Calculated properties

With GW (G0W0@r2SCAN), we obtain for cubic CoAsS (cobalt sulfarsenide) in P2_13 a calculated E_g^dir of 1.59 eV, a quasiparticle residue at the top of the valence band of 0.75, a calculated SOC-corrected band gap of 1.34 eV and a calculated minimum direct band gap with spin-orbit coupling of 1.58 eV. In the lab, CoAsS (cobaltite, Pca21) shows a band gap of 0.75 eV (298 K). With r2SCAN+rVV10, we obtain for monoclinic Cl5Rb6 in C2/m a calculated E_g^dir of 0.89 eV. With G0W0@HSE06, we obtain for cubic AgBr6Cs2Tl in Fm-3m (at the HSE06 geometry) a calculated E_g^dir of 0.87 eV. Experimentally, AgBr6Cs2Tl (Fm-3m) has a band gap of 0.95 eV (double perovskite, direct, parity-forbidden transition). Calculations on chalcopyrite AgInS2 in I-42d (on the r2SCAN structure) with evGW0 yield a calculated E_g^dir of 1.87 eV. Experimentally, it has a band gap of 1.87 eV (300 K). With r2SCAN+U, we obtain for triclinic Ca2CrMnO6 in P-1 a calculated E_g^dir of 0.45 eV. Calculations on palmierite-type barium orthovanadate (geometry: r2SCAN) with G0W0@PBE yield a calculated E_g^dir of 6.07 eV. Experimentally, it has a band gap of 3.57 eV (powder, UV-vis diffuse reflectance). Calculations on Ag2GeSe2S in Cmc21 with GW (G0W0@r2SCAN) yield a calculated E_g^dir of 1.49 eV, a calculated SOC-corrected band gap of 1.26 eV and a calculated minimum direct band gap with spin-orbit coupling of 1.46 eV. Calculations on trigonal Ba2La3Nb2O15Ti2 in P-3c1 with hybrid DFT (HSE06) yield a calculated E_g^dir of 0.62 eV. With GW (G0W0@HSE06), we obtain for tetragonal AgCu2SbSe4 in I-42m a calculated E_g^dir of 0.34 eV, a quasiparticle residue at the top of the valence band of 0.69 and a quasiparticle renormalization factor Z at the CBM of 0.73. With GW (G0W0@r2SCAN), we obtain for cubic Ge3O8Zn2 in P4_332 a calculated E_g^dir of 5.41 eV, a calculated SOC-corrected band gap of 5.38 eV and a calculated minimum direct band gap with spin-orbit coupling of 5.41 eV. With GW (G0W0@HSE06), we obtain for tetragonal Ag2AsCuSe4 in I-4 a calculated E_g^dir of 0.62 eV.